Simulation summary

Q: What does rVV10 give for Cu2SnSiO6 (Pmm2, orthorhombic) (at the lattice parameters of Cu2SnGeO6)?
A: The total magnetic moment per atom is 0.20 μB/atom.

Q: What does HISS give for MnFeZn4 (P4/mmm, tetragonal)?
A: The total magnetic moment per atom is 1.19 μB/atom.

Task: estimate the HISS result for VMoO5 (P4/n, tetragonal).
Answer: total magnetic moment per atom 0.14 μB/atom

Q: What does PBEsol give for CuMoO4-III (P-1, triclinic) (-4.5% (010) biaxial strain, out-of-plane dimension fixed) (remark: not the ground state; doubtful: two programs disagree under PBEsol)?
A: The total magnetic moment per atom is 0.00 μB/atom.

Task: estimate the PBEsol result for CoRhFeGa (Pmmm, orthorhombic).
Answer: total magnetic moment per atom 1.12 μB/atom

Task: estimate the AM05+SOC result for Li3CoO4 (Cmmm) (remark: not the ground state).
Answer: total magnetic moment per atom 0.25 μB/atom

Task: estimate the PBEsol result for VZr2TiN4 (Cmmm).
Answer: total magnetic moment per atom 0.11 μB/atom

Task: estimate the HSE06 result for YCr2SiP (I4mm) (remark: not the ground state).
Answer: total magnetic moment per atom 1.33 μB/atom

Q: What does AM05 give for AgMn2GaSe4 (I-42m, tetragonal) (at the lattice parameters of AgCd2GaSe4)?
A: The total magnetic moment per atom is 1.25 μB/atom.

Q: What does PBEsol give for D019 Fe3Sn (P63/mmc)?
A: The total magnetic moment per atom is 1.64 μB/atom.
In the lab, Fe3Sn (P63/mmc) shows a saturation moment per atom of 1.7 μB (single crystal, 2 K, SQUID magnetometry).

Q: What does HSE06 give for Rh6CuNiAl4 (I4/mmm, tetragonal)?
A: The total magnetic moment per atom is 0.15 μB/atom.

Task: estimate the TM result for Ni4SnSiO8 (F-43m, cubic) (pressure: 8 GPa).
Answer: total magnetic moment per atom 0.57 μB/atom

Q: What does PBEsol+U give for cubic MnZrF6 (Fm-3m) (+0.5% biaxial strain in the (001) plane)?
A: The total magnetic moment per atom is 0.62 μB/atom.

Task: estimate the rVV10 result for Zr2VS2Se4 (P3m1, trigonal).
Answer: total magnetic moment per atom 0.12 μB/atom

Q: What does PBEsol give for ZrTi2CuCd2 (I4/mmm, tetragonal)?
A: The total magnetic moment per atom is 0.12 μB/atom.

Task: estimate the HSE06 result for MnGa2O4 (P-3m1, trigonal) (remark: not the ground state).
Answer: total magnetic moment per atom 0.71 μB/atom

Q: What does PBEsol give for Mo3Rh2Co (P-6m2) (at 8 GPa)?
A: The total magnetic moment per atom is 0.06 μB/atom.

Q: What does HSE06 give for Co2FeGa (P4/mmm, tetragonal)?
A: The total magnetic moment per atom is 1.42 μB/atom.
Experiment gives Co2FeGa (Fm-3m) a saturation moment per atom of 1.292 μB.

Q: What does PBEsol give for Mn6SiGe2 (P-62m, hexagonal)?
A: The total magnetic moment per atom is 1.80 μB/atom.

Task: estimate the r2SCAN result for EuIr2Ge2 (I4/mmm).
Answer: total magnetic moment per atom 1.38 μB/atom

Q: What does r2SCAN+rVV10 give for MnNi3Ga2 (P-3m1, trigonal) ((0001) biaxial strain, ε = +1.5%)?
A: The total magnetic moment per atom is 0.77 μB/atom.

Q: What does HSE06 give for MnMo2Al3 (Cmmm, orthorhombic) (remark: not the ground state)?
A: The total magnetic moment per atom is 0.00 μB/atom.

Q: What does LDA give for FeCd2 (Cmcm, orthorhombic) (at the lattice parameters of FeZn2)?
A: The total magnetic moment per atom is 0.66 μB/atom.

Task: estimate the PBEsol result for Ni5Pd3Ag2 (C2, monoclinic) (remark: doubtful: it relaxed to a cell whose proportions differ from the given one's by over 8%).
Answer: total magnetic moment per atom 0.37 μB/atom

Task: estimate the r2SCAN result for Sc6CoIr3Sn2 (I4mm).
Answer: total magnetic moment per atom 0.06 μB/atom

Task: estimate the HSE06 result for Y2MnRe3Al4C2 (Fmmm, orthorhombic) (remark: doubtful).
Answer: total magnetic moment per atom 0.15 μB/atom

Q: What does PBEsol+SOC give for Ru2Ni3 (C2/m, monoclinic)?
A: The total magnetic moment per atom is 0.20 μB/atom.

Task: estimate the PBEsol+SOC result for VPbO2 (R-3m, rhombohedral) (+2% strain along the [11-20] axis, no transverse cell relaxation).
Answer: total magnetic moment per atom 0.44 μB/atom

Task: estimate the HSE12s result for FePt2Sb (I4/mmm) (on the lattice of FeRh2Sb).
Answer: total magnetic moment per atom 0.94 μB/atom

Q: What does HSE06 give for InFeB2O6 (R-3) (+2% uniaxial strain along [11-20], other dimensions held) (remark: not the ground state)?
A: The total magnetic moment per atom is 0.50 μB/atom.

Task: estimate the LDA result for quaternary Heusler MnCoNiSn.
Answer: total magnetic moment per atom 1.09 μB/atom
Experiment gives it a saturation moment per atom of 1.2 μB (5 K, magnetisation isotherm to 50 kOe).

Q: What does vdW-DF-C09 give for PbMnF6 (R-3m, rhombohedral)?
A: The total magnetic moment per atom is 0.38 μB/atom.